LDA predicts that α-nitrogen dioxide has a volume per atom of 11.1 Å³/atom. Experimentally, it has a volume of 12.94 Å³/atom (100 K, diffraction).
PET-MAD-S 1.6+D3(BJ) (machine-learned potential) predicts that α-arsenic tritelluride (+1% equibiaxial strain in (001)) has a volume per atom of 29.6 Å³/atom. Measurements on unstrained As2Te3 (C2/m) find a volume of 28.25 Å³/atom (diffraction).
PBEsol predicts that Zr4TiGa (P4/mmm) has an ab-plane ρ × λ of 7.992 10⁻¹⁶ Ω m², a (ρλ)_c of 23.46 10⁻¹⁶ Ω m², an isotropic Poisson ratio (VRH) of 0.354, a speed of sound (longitudinal, polycrystalline) of 4.768 km s⁻¹, a transverse wave speed c_T in a polycrystalline solid of 2.264 km s⁻¹ and a Debye characteristic temperature from elastic data of 279.1 K.
LDA (VWN) predicts that intermetallic TiIrCu (Cmcm) has a calculated energy band gap of 0.00 eV.
LDA gives Ga3Al2BN6 (P3m1) a CBM effective mass of 0.30 m_e.
HSE06 predicts that intermetallic Nb8Ga (Fmmm) has a calculated energy band gap of 0.00 eV.
r²SCAN gives BaCaMo4O8 (barium calcium molybdenum oxide) (Amm2) (under uniaxial strain of +3.6% in the [001] direction) a lattice parameter along the a axis of 10.06 Å, a b-axis length of 3.344 Å, a unit-cell parameter c of 10.03 Å, a crystal density of 6.785 g/cm³, an avg. NN distance r_NN of 2.121 Å and a minimum distance from Ca to its nearest neighbors of 2.388 Å.
MACE-MPA-0 (machine-learned potential) gives NbTa3Sb4O4 (P1) a formation energy of -1.14 eV per atom.
PET-OMAD-S (machine-learned potential) gives Zr3Ga (Pm-3n) a B_0 of 97 GPa.
vdW-DF-cx predicts that HfZrV2Si2 (hafnium zirconium vanadium silicide) (I4mm) has a DOS within ~0.2 eV of E_F of 0.559 states/eV per atom.
r²SCAN gives ScTaP2 (scandium tantalum phosphide) (R-3m) (with the lattice vectors of ScZrP2) an avg. NN distance r_NN of 2.624 Å and a mean Ta-site bond distance (CN = 6) of 2.599 Å.
GFN1-xTB (tight binding) gives intermetallic Cu7Ag (Fm-3m) a lowest ω_opt(Γ) (< 0 if imaginary) of 66.55 1/cm.